DFT results

- tetragonal MnTaMoIr [P4$_{2}$/mmc, no. 131]: GGA-PBEsol magnetic moment 0.77 μB per atom
- orthorhombic PtNO$_{2}$F$_{6}$ [Cmmm, no. 65], under 4 GPa pressure: TM magnetic moment 0.10 μB per atom
- tetragonal MnCo$_{4}$Al$_{5}$ [P4/mmm, no. 123]: LDA magnetic moment 0.18 μB per atom
- orthorhombic Fe$_{3}$CoPt$_{2}$Ni$_{2}$ [Pmmm, no. 47]: optPBE-vdW magnetic moment 1.47 μB per atom
- rhombohedral Fe$_{4}$CoSn$_{2}$ [R$\bar{3}$m, no. 166], under 12 GPa pressure: PBEsol+SOC magnetic moment 1.40 μB per atom
- tetragonal MnGaSn [I4/mmm, no. 139], alternating spin-up and spin-down (001) planes: GGA-PBEsol magnetic moment 0.00 μB per atom
- rhombohedral NaNdO$_{2}$ [R$\bar{3}$m, no. 166], under 6 GPa pressure: r²SCAN magnetic moment 0.75 μB per atom
- L12 FePd$_{3}$: HSE magnetic moment 1.14 μB per atom; vs lab value: saturation moment per atom = 0.975 μB (Cu3Au type (L1_2))
- tetragonal RbSbV$_{2}$O$_{6}$ [I$\bar{4}$2m, no. 121]: rSCAN magnetic moment 0.20 μB per atom
- tetragonal SrRuO$_{3}$ (SRO) [I4/mcm, no. 140], +2.4% (100) biaxial strain, out-of-plane dimension fixed: r²SCAN magnetic moment 0.42 μB per atom; vs lab value: unstrained SrRuO3 (orthorhombic perovskite, Pnma): saturation moment per atom = 0.32 μB (single crystal, magnetization)
- tetragonal FeCo$_{3}$Pt$_{2}$Ni$_{2}$ [P$\bar{4}$m2, no. 115], under 4 GPa pressure: GGA-PBEsol magnetic moment 1.27 μB per atom
- Ca2CoO3 [C2/m]: GGA-PBEsol (remark: not the ground state) magnetic moment 0.00 μB per atom
- CrAuSe4 [P2/m], spins up-up-down: rMS-RPBEl magnetic moment 0.17 μB per atom
- orthorhombic Cd$_{3}$MnS$_{3}$Se [Amm2, no. 38], biaxially strained by +2% in the (001) plane: PBEsol+SOC magnetic moment 0.62 μB per atom
- orthorhombic Zr$_{2}$CrMnCo$_{2}$ [Cmcm, no. 63], biaxially strained by -1.5% in the (100) plane: r²SCAN (remark: doubtful: it relaxed to a cell whose proportions differ from the given one's by over 8%) magnetic moment 1.08 μB per atom
- tetragonal FeRuPt$_{4}$Ni$_{4}$ [P4mm, no. 99]: mBEEF magnetic moment 0.75 μB per atom
- orthorhombic Rh$_{2}$Co$_{3}$ [Fmmm, no. 69], under 10 GPa pressure: r²SCAN magnetic moment 1.42 μB per atom
- tetragonal HfFe$_{2}$Pd$_{9}$ [P4/mmm, no. 123], biaxially strained by +2% in the (110) plane: mTASK magnetic moment 0.77 μB per atom
- orthorhombic ordered VTa$_{0.5}$Nb$_{0.5}$O$_{4}$ [Cmm2, no. 35], alternating spin-up and spin-down (110) planes: r²SCAN magnetic moment 0.00 μB per atom
- trigonal Cs$_{2}$ReF$_{6}$ (cesium hexafluororhenate(IV)) [P$\bar{3}$m1, no. 164], biaxially strained by +1.5% in the (0001) plane: mBJ magnetic moment 0.33 μB per atom
- tetragonal VRuFe$_{2}$ [P4/mmm, no. 123]: GGA-PBEsol magnetic moment 0.55 μB per atom
- triclinic C$_{14}$H$_{12}$CoN$_{2}$O$_{10}$ [P$\bar{1}$, no. 2], under 4 GPa pressure: LDA magnetic moment 0.05 μB per atom
- tetragonal EuHCl (europium hydride chloride) [P4/nmm, no. 129], -0.5% strain applied along the [110] axis: HSE magnetic moment 2.33 μB per atom
- rhombohedral TaNbRuCo$_{3}$ [R3m, no. 160]: TPSS magnetic moment 0.47 μB per atom